Calculated properties

compound  space group  case  experiment  theory  remark  result
h-BN  -  -  formation enthalpy = -254.4 kJ/mol (hexagonal, 298 K)  RPA@r2SCAN  -  E_f -1.30 eV atom⁻¹
ordered SnS0.5Te0.5Se  Cm, no. 8  -  -  r2SCAN+rVV10  -  atomic volume 34.1 Å³/atom
Li6OTe2  P-3m1, no. 164  -  -  PBEsol  -  atomic volume 16.0 Å³/atom
Ba3InO  Pm-3m  -  -  SevenNet-0 (machine-learned potential)  -  Hill-averaged shear modulus G_H 15.17 GPa; Young's modulus E in the Hill approximation 40.62 GPa; C11 61.75 GPa; C12 32.19 GPa; C44 15.43 GPa; ν_VRH 0.339
Hf4CN3  P4/mmm, no. 123  -  -  r2SCAN  -  cell length a 3.221 Å; cell length c 9.110 Å; mass density 13.49 g cm⁻³; mean nearest-neighbour distance 2.253 Å
ordered ScIn0.5Ga0.5O3  P-3m1, no. 164  -2% uniaxial deformation along [0001]  -  r2SCAN  -  atomic volume 12.1 Å³/atom
Gd2YAg2Al  I4mm, no. 107  -  -  PBEsol  -  enthalpy of mixing ΔH_mix from the P4/mmm end members Y3Ag2Al and Gd3Ag2Al 2.130 meV/atom; ν_VRH 0.319; polycrystalline P-wave velocity 3.697 km s⁻¹; polycrystalline shear wave velocity 1.906 km s⁻¹; elastic Debye temperature θ_D 222.7 K
F  P63/m  at 1 GPa  -  r2SCAN+D3(BJ)  -  lowest q = 0 optical phonon frequency ν_opt (minus sign if imaginary) -72.68 cm^-1
PtTeI2  P2_1/m, no. 11  -  -  r2SCAN+rVV10  -  effective mass of electrons 0.41 m₀
FeSi  Pm-3m, no. 221  under biaxial strain of +1% in the (001) plane  -  PBEsol  doubtful  ⟨v_F⟩ 1.680 10⁵ m/s
ordered Hf0.25Zr0.75GaSb  I4mm, no. 107  -  -  r2SCAN+rVV10  -  E_f -0.49 eV atom⁻¹
ordered Al0.25Ga0.75Te  Pm-3m, no. 221  -  -  HSE06  doubtful  enthalpy of mixing ΔH_mix from the Fm-3m end members GaTe and AlTe -10.93 meV/atom
CaGa3Al  I4mm, no. 107  -  -  PBEsol  -  density of states within about 0.2 eV of the Fermi energy 0.190 states/eV per atom
AsP  P-3m1, no. 164  pressure: 4 GPa  -  r2SCAN+D4  -  density of states within about 0.2 eV of the Fermi energy 0.147 states/eV per atom
La2SeF2Cl2  R-3m  +2.4% uniaxial strain along [1-100]  -  LDA  -  atomic volume 21.4 Å³/atom
CoNi2Cu3Zn3Al3  Cmm2, no. 35  -  -  HSE06  -  atomic volume 12.4 Å³/atom
ZrHf2SSe5  P3m1, no. 156  -1% uniaxial deformation along [11-20]  -  r2SCAN0  -  computed E_g (direct) 2.475 eV
BeSiP2  I-42d  -  -  PET-OMat-S (machine-learned potential)  -  E_f -0.40 eV atom⁻¹
NbRuIrCo  Pmmm  at 6 GPa  -  HISS  -  density of states within about 0.2 eV of the Fermi energy 0.399 states/eV per atom; ⟨v_F⟩ 6.710 10⁵ m/s
KRbGeAs2  Ima2, no. 46  -  -  DD-r2SCANH  -  computed band gap 2.03 eV
YAlCO  P6_3mc, no. 186  -  -  PET-MAD-S 1.6 (machine-learned potential)  -  atomic volume 13.4 Å³/atom
CsSnGaF6  P1, no. 1  -2.4% uniaxial deformation along [001]  -  CAM-B3LYP  doubtful: this method may have relaxed the cell to another structure than the given one; without LO-TO splitting  highest optical phonon frequency at Γ 576 cm^-1
CaC2-III  C2/m  -  CaC2 (I4/mmm): highest zone-centre phonon = 1864 cm⁻¹ (powder, Raman at room temperature)  optB88-vdW  without LO-TO splitting  highest optical phonon frequency at Γ 1850 cm^-1
TaRuCoZn  F-43m, no. 216  -  -  r2SCAN  doubtful  electron-phonon coupling constant λ 0.035; electron MFP at 300 K 52.19 nm
ordered CuSn0.5Ge0.5O3  Pmm2, no. 25  -  -  rVV10  not the ground state  lowest q = 0 optical phonon frequency ν_opt (minus sign if imaginary) 19.72 cm^-1
monoclinic AgCNS  -  strained +4.5% in shear between [010] and [100]  -  PBEsol  -  lowest q = 0 optical phonon frequency ν_opt (minus sign if imaginary) 27.46 cm^-1; orientationally averaged electronic relative permittivity ε_r,∞ 5.069; mean long-wavelength refractive index 2.252
Ca2Hf3O8  C2/m, no. 12  -  -  r2SCAN+D3(BJ)-ATM  -  orientationally averaged electronic relative permittivity ε_r,∞ 3.600; mean long-wavelength refractive index 1.897
PtPdCu6  P4/mmm, no. 123  -  -  PBEsol  -  density of states within about 0.2 eV of the Fermi energy 0.425 states/eV per atom; Hill-averaged shear modulus G_H 59.40 GPa; Young's modulus E in the Hill approximation 161.2 GPa; C11 232.3 GPa; C12 163.7 GPa; C13 166.3 GPa
InMnGaF6  P312  +3% biaxial strain in the (0001) plane  -  r2SCAN  -  net spin moment 0.56 μB/atom
NbCo2Cu  P4/mmm, no. 123  -  -  r2SCAN  -  computed band gap 0.00 eV
MgLuNO  P4/mmm, no. 123  -  -  LDA  without LO-TO splitting  highest optical phonon frequency at Γ 537 cm^-1
CaPd2P2  P4/mmm  -  -  PET-OMat-S (machine-learned potential)  -  bulk modulus K 100 GPa